| Compound | Symmetry | System | observed | Theory | Remark | Result |
|---|---|---|---|---|---|---|
| CsBrCl$_{2}$ | P6$_{3}$/mmc | +1% biaxial strain in the (0001) plane | - | r2SCAN | doubtful | harmonic average of the effective mass of holes over crystal directions 2.299 m0 |
| AgCrTeF$_{2}$ | P4/mmm | spins parallel | - | r2SCAN-L | - | density of states within about 0.4 eV of the Fermi energy 0.231 states/eV per atom; DOS spin polarization near E$_{F}$ 59.14 %; maximum site-projected spin moment 3.240 μ_B |
| InNbO4 | C2/c | - | - | r2SCAN | - | calculated minimum vertical band gap 2.926 eV |
| MoBiF6 | R-3 | - | - | MGGAC | doubtful | harmonic average of the effective mass of holes over crystal directions 3.135 m0 |
| Nb$_{3}$MoRu$_{2}$ | P4/mmm | -1% biaxial strain in the (001) plane | - | revTPSS | - | density of states within about 0.2 eV of the Fermi energy 0.792 states/eV per atom |
| LaSF | P4/nmm | -0.5% biaxial strain in the (001) plane | unstrained LaSF (P4/nmm): band gap = 2.8 eV (optical absorption edge) | PBEsol | - | calculated band gap 1.26 eV |
| GaIn$_{2}$N$_{3}$ | Imm2 | - | - | B3LYP | - | onset of the high-absorption region (α ≥ 10/μm) 2.396 eV; reflectivity R(λ = 589 nm) 20.32 %; refractive index at 589 nm 2.579; optical constant k at λ = 589 nm 0.372; refractive index at 193 nm 2.465; optical constant k at λ = 193 nm 0.973 |
| SbAlB$_{2}$P$_{4}$ | P3m1 | - | - | PET-MAD-S 1.6 (machine-learned potential) | - | second-order elastic constant C$_{44}$ 19.26 GPa; Hill-averaged Poisson ratio 0.284; polycrystalline longitudinal elastic wave velocity v$_{l}$ 5.626 km/s; isotropic aggregate V$_{S}$ 3.090 km/s; Debye characteristic temperature from elastic data 395.7 K |
| beta-acetonitrile (C$_{2}$H$_{3}$N) | Cmc2$_{1}$ | at 2 GPa | - | PBEsol+D3 | - | harmonic average of the effective mass of holes over crystal directions 1.628 m0 |
| CsCl-type CoFe | - | +1.6% uniaxial strain along [001] | unstrained CoFe (Pm-3m): saturation moment per atom = 2.4 μB (nearly complete atomic order) | rVV10 | - | total magnetic moment per atom 2.25 μB/atom |
| In$_{3}$GaAs$_{3}$Bi | P4/mmm | - | - | BEEF-vdW | - | calculated band gap 0.00 eV |
| Rh | Cmcm | - | - | r2SCAN-L | - | density of states within about 0.2 eV of the Fermi energy 1.731 states/eV per atom |
| Ti8SnGeN4O2 | Imm2 | -3.6% biaxial strain in the (001) plane, other dimensions held | - | r2SCAN+D3(BJ) | - | calculated band gap 0.00 eV |
| Sr$_{2}$Zn$_{2}$As$_{3}$ | C2/m | -2.4% biaxial strain in the (001) plane | Sr2Zn2As3 (C2/m): a = 16.212, b = 4.275, c = 11.955 Å (on the paper's own axes) | r2SCAN | - | unit cell dimension a 15.89 Å; unit-cell parameter b 4.181 Å; lattice parameter c 12.00 Å; mass density 5.411 g/cm^3; average nearest-neighbour interatomic distance 2.678 Å; shortest Sr–neighbor distance in the first coordination shell 3.037 Å |
| GaAlPAs | Pmm2 | -3% biaxial strain in the (001) plane | - | PET-MAD-S 1.6 (machine-learned potential) | - | average volume per atom 20.9 Å³ per atom |
| C$_{4}$H$_{3}$F$_{2}$N | Pbca | at 3 GPa | C4H3F2N (Pbca): a = 5.551, b = 11.017, c = 13.597 Å (120 K, diffraction, on the paper's own axes) | r2SCAN+D3(BJ) | - | unit cell dimension a 5.327 Å; unit-cell parameter b 10.61 Å; lattice parameter c 12.24 Å; mass density 1.979 g/cm^3; average nearest-neighbour interatomic distance 1.167 Å |